formula, space group, system, method, remark, result, measured
TaGe2, P6222, -1.5% uniaxial strain along [0001], optB88-vdW, -, electronic density of states near the Fermi level (within about 0.2 eV) 0.360 states/eV per atom; tension-positive uniaxial stress -5.679 GPa, -
Ag3Pt, Pm-3m, "+2.25% biaxial strain in the (001) plane, other dimensions held", DFT (PBE), -, electronic density of states near the Fermi level (within about 0.2 eV) 0.283 states/eV per atom; ⟨vF⟩ 8.545 10⁵ m/s, -
Al8As7Sb, Pm, -2.4% uniaxial strain along [010], HSEsol, -, theoretical band gap 1.64 eV, -
GaAlAs2, P3m1, -, GFN1-xTB (tight binding), -, atomic volume 22.8 A^3/atom, -
GaIn3N4, Pmm2, -, DFT (PBE), doubtful, electronic density of states near the Fermi level (within about 0.2 eV) 0.012 states/eV per atom, -
Co2RuSi, Fm-3m, on the lattice of Co2FeSi, LAK, -, electronic density of states near the Fermi level (within about 0.2 eV) 0.428 states/eV per atom; ⟨vF⟩ 5.795 10⁵ m/s; near-EF spin polarization -23.77 %; maximum atom-resolved spin moment 1.751 Bohr magnetons, -
Sn2Si3C5, Cm, -, DFT (PBE), -, theoretical band gap 1.11 eV, -
VNbO4, Cmmm, no spin, DFT (r2SCAN), doubtful: it includes the strain energy of another functional's geometry, energy relative to the ferromagnetically initialized configuration 676.0 meV per V atom, -
ReMoSe4, -, 2D form, DFT (PBE), -, avg. NN distance rNN 2.523 Å; z_max − z_min of the atomic positions 3.575 Å; lattice constant a 3.247 Å; cell length b 5.786 Å; average distance from the Re site to its 6 nearest neighbors 2.531 Å, -
ScNi2, Fd-3m, +1.8% shear strain between [110] and [001], PET-OMat-S (machine-learned potential), -, total energy per atom referenced to zero strain 1.099 meV per atom; shear stress τ 1.424 GPa, -
Cs2SrGeI6, P4/mmm, at 1.5 GPa, PET-OMat-S (machine-learned potential), -, atomic volume 45.2 A^3/atom, -
NbP, P-6m2, on the lattice of MoP, DFT (PBEsol), -, lowest optical-branch frequency at the BZ center (negative for an imaginary mode) 426.3 cm^-1, -
LaYO3, P3m1, -, DFT (r2SCAN), -, ΔHf -3.79 eV per atom, -
Ta2O5, Cmmm, +2.25% biaxial strain in the (001) plane, GW (G0W0 from PBE), -, theoretical minimum direct band gap 3.976 eV, "unstrained Ta2O5 (Amm2): band gap = 4.0 eV (powder, diffuse reflectance)"
SiO2, Ima2, -, DFT (PBE), -, theoretical minimum direct band gap 5.811 eV, "SiO2 (P42/mnm): optical gap = 8.75 eV (single crystal, 290 K, optical absorption threshold)"
PbGe, P63mc, +0.75% biaxial strain in the (11-20) plane, DFT (r2SCAN), -, "electronic density of states near the Fermi level (within about 0.2 eV) 0.117 states/eV per atom; total energy per atom referenced to zero strain 0.732 meV per atom; average in-plane normal stress (+ tensile, − compressive) 0.635 GPa", -